First-principles data

formula  symmetry  case  theory  remark  result  experimental value
Ru2CuAl3  Cmmm, no. 65  -  rMS-RPBEl  -  DOS within ~0.4 eV of E_F 0.296 states/eV per atom  -
Ni  Fm-3m  -  PBEsol  -  DOS within ~0.4 eV of E_F 1.499 states/eV per atom; spin polarization near the Fermi level -68.58 %; largest local spin magnetic moment μ_spin 0.653 Bohr magnetons; E_MCA (positive: easy axis, negative: easy plane) 0.000 meV/atom; magneto-crystalline anisotropy energy (MAE) per volume (positive values favour an easy axis) 0.000 MJ/m³; orbital contribution to the magnetic moment of the most magnetic element 0.048 Bohr magnetons  ordered moment 0.62 μB (for Ni, neutron scattering), magnetic anisotropy constant -0.0051 MJ/m³ (287 K, K1 from magnitude only, higher anisotropy constants neglected, approach to saturation)
TiAg3  Pmmn  -  r²SCAN  -  DOS within ~0.4 eV of E_F 0.707 states/eV per atom  -
Sc4BC  Imma, no. 74  1:1 superlattice  r²SCAN  -  DOS within ~0.4 eV of E_F 0.840 states/eV per atom  -
NiPdAl  P4/nbm, no. 125  2:2 superlattice  HSE12s  -  DOS within ~0.4 eV of E_F 0.315 states/eV per atom  -
D019 MoIr3  -  -  MS2  -  DOS within ~0.4 eV of E_F 0.628 states/eV per atom  -
PdCu3  I4/mmm, no. 139  -  LDA  -  DOS within ~0.4 eV of E_F 0.337 states/eV per atom  -
TiIrRh  P2/c, no. 13  2:2 superlattice  r²SCAN  -  DOS within ~0.4 eV of E_F 0.645 states/eV per atom  -
Ca6Mg2CN  P4/mmm, no. 123  2:2 superlattice  TASK  -  DOS within ~0.4 eV of E_F 0.691 states/eV per atom  -
Ni2TeS6  P-31m, no. 162  -  r²SCAN  -  DOS within ~0.4 eV of E_F 0.524 states/eV per atom  -
Ta2Cr3Co  R-3m, no. 166  -  PBEsol  -  DOS within ~0.4 eV of E_F 1.294 states/eV per atom; spin polarization near the Fermi level -0.44 %; largest local spin magnetic moment μ_spin 0.351 Bohr magnetons  -
HfPd  P4/nmm  -  PBEsol  doubtful: the average over energy may be far from the value at the Fermi level itself, and can even change the other way  DOS within ~0.4 eV of E_F 0.900 states/eV per atom  -